CsNbF6 (cesium niobium fluoride) in No. 148, under uniaxial strain of -1.5% in the [0001] direction
functional: PBEsol
remark: doubtful
lattice constant a: 7.996 Å
experimental value: unstrained CsNbF6 (R-3): a = 7.866, c = 8.162 Å (diffraction)

In2Al3P3As2 in No. 160, (0001) plane strained biaxially by +2.4%
functional: PBEsol
lattice constant a: 4.142 Å
length of lattice vector c: 48.78 Å
density ρ: 3.804 g cm⁻³
average nearest-neighbour interatomic distance: 2.428 Å
shortest As–neighbor distance in the first coordination shell: 2.506 Å
longest As–X distance (X = first-shell neighbor): 2.636 Å

ZrSiC2 in No. 186, (0001) plane strained biaxially by +2.4%
functional: PBEsol
lattice constant a: 3.365 Å
length of lattice vector c: 11.07 Å
density ρ: 4.387 g cm⁻³
average nearest-neighbour interatomic distance: 1.985 Å
shortest Si–neighbor distance in the first coordination shell: 1.897 Å
longest Si–X distance (X = first-shell neighbor): 2.020 Å

Ga8P7As in F-43m, +2.25% biaxial strain in the (111) plane
functional: PBE
lattice constant a: 11.20 Å
density ρ: 4.020 g cm⁻³
average nearest-neighbour interatomic distance: 2.397 Å
shortest Ga–neighbor distance in the first coordination shell: 2.384 Å
longest Ga–X distance (X = first-shell neighbor): 2.480 Å

PbZn2PSb in P4mm, at 2 GPa
functional: r2SCAN
lattice constant a: 4.016 Å
length of lattice vector c: 7.580 Å
density ρ: 6.665 g cm⁻³
average nearest-neighbour interatomic distance: 2.672 Å
shortest P–neighbor distance in the first coordination shell: 2.546 Å
longest P–X distance (X = first-shell neighbor): 2.546 Å

α-CuInSe2
functional: PBEsol
lattice constant a: 5.755 Å
length of lattice vector c: 11.58 Å
density ρ: 5.823 g cm⁻³
average nearest-neighbour interatomic distance: 2.446 Å
experimental value: a = 5.785, c = 11.56 Å (chalcopyrite, 298 K), density 5.77 g/cm³ (chalcopyrite)

Mn-Pt-Ni compound MnPt2Ni9 in No. 164
functional: PBEsol
lattice constant a: 5.053 Å
length of lattice vector c: 6.195 Å
density ρ: 11.80 g cm⁻³
average nearest-neighbour interatomic distance: 2.507 Å

Cd-In compound CdIn in No. 59
functional: PBEsol
lattice constant a: 3.220 Å
unit-cell parameter b: 4.410 Å
length of lattice vector c: 6.466 Å
density ρ: 8.219 g cm⁻³
average nearest-neighbour interatomic distance: 3.115 Å
shortest In–neighbor distance in the first coordination shell: 3.121 Å

Cd2MnWO6 (cadmium manganese tungsten oxide) in No. 225
functional: PBE+U
lattice constant a: 7.998 Å

Pb2ZrTiO6 (lead zirconium titanium oxide) in No. 99, (001) plane strained biaxially by -1.2%
functional: PBEsol
lattice constant a: 3.941 Å
length of lattice vector c: 8.640 Å
density ρ: 8.037 g cm⁻³
average nearest-neighbour interatomic distance: 2.051 Å
shortest Ti–neighbor distance in the first coordination shell: 1.761 Å
longest Ti–X distance (X = first-shell neighbor): 1.761 Å

AlBNP in No. 187
functional: PBE+D3(BJ)
lattice constant a: 3.157 Å
length of lattice vector c: 6.503 Å
density ρ: 2.449 g cm⁻³
average nearest-neighbour interatomic distance: 1.822 Å
shortest P–neighbor distance in the first coordination shell: 1.822 Å
longest P–X distance (X = first-shell neighbor): 1.822 Å

Zr2TiSnTe8 (zirconium titanium tin telluride) in No. 10, under uniaxial strain of +1% in the [100] direction
functional: PBE+D3(BJ)
lattice constant a: 6.462 Å
unit-cell parameter b: 7.909 Å
length of lattice vector c: 6.781 Å
density ρ: 6.565 g cm⁻³
average nearest-neighbour interatomic distance: 2.820 Å
shortest Te–neighbor distance in the first coordination shell: 2.745 Å